Computed values

CoNiSi2 (space group Pmn21), +1.12% shear strain between [001] and [010] by r2SCAN+rVV10 => mean density of states in a window of roughly ±0.2 eV centred on E<sub>F</sub> 0.301 states/eV per atom
SnNbS<sub>2</sub>Se<sub>2</sub> (space group P3m1, no. 156) by r2SCAN+D3(BJ) (remark: doubtful) => mean density of states in a window of roughly ±0.4 eV centred on E<sub>F</sub> 0.461 states/eV per atom
Pb<sub>2</sub>SiSe<sub>4</sub> (space group P2<sub>1</sub>/c, no. 14), +1.5% biaxial strain in the (001) plane by GFN1-xTB (tight binding) => atomic volume 25.7 Å^3/atom; vs measured: unstrained Pb2SiSe4 (P21/c): volume = 27.97 Å³/atom (diffraction)
Al<sub>3</sub>PN<sub>4</sub> (space group P3m1, no. 156) by PBEsol (remark: doubtful) => mean density of states in a window of roughly ±0.4 eV centred on E<sub>F</sub> 0.130 states/eV per atom
Li<sub>2</sub>NbBiO<sub>6</sub> (lithium niobium bismuth oxide) (space group R-3, no. 148), +2.25% biaxial strain in the (0001) plane, other dimensions held by SCAN => hole eff. mass (directional harmonic avg.) 2.351 mₑ
Ba<sub>3</sub>Hf<sub>3</sub>Al<sub>2</sub>As<sub>2</sub> (barium hafnium aluminum arsenide) (space group P-4m2, no. 115) by r2SCAN+rVV10 (remark: doubtful: it includes the strain energy of another functional's geometry) => formation energy per atom 0.04 eV/atom
Mo-Cr-Bi compound MoCrBi4 (space group C2), +1% uniaxial strain along [001] by PBEsol => atomic volume 25.4 Å^3/atom
iron(II) chromate, ultrathin sheet, -3% uniaxial strain in its plane, at right angles to a shortest lattice vector by PBEsol => calculated band gap 0.00 eV
Ti<sub>2</sub>SiSn (space group Pmmm, no. 47), on the lattice of Ti2SiGe by PBEsol (remark: doubtful) => average electron speed at the Fermi level 3.674 10⁵ m/s
ZrW<sub>2</sub>TiSi<sub>4</sub> (zirconium tungsten titanium silicide) (space group Pmm2, no. 25) by PBE => mean density of states in a window of roughly ±0.2 eV centred on E<sub>F</sub> 0.428 states/eV per atom
Bi<sub>2</sub>RuAlO<sub>6</sub> (bismuth ruthenium aluminum oxide) (space group P4/mmm, no. 123) by PBE => atomic volume 11.8 Å^3/atom
Mn2Fe5 (space group R-3m) by PBE (remark: doubtful) => mean density of states in a window of roughly ±0.2 eV centred on E<sub>F</sub> 1.749 states/eV per atom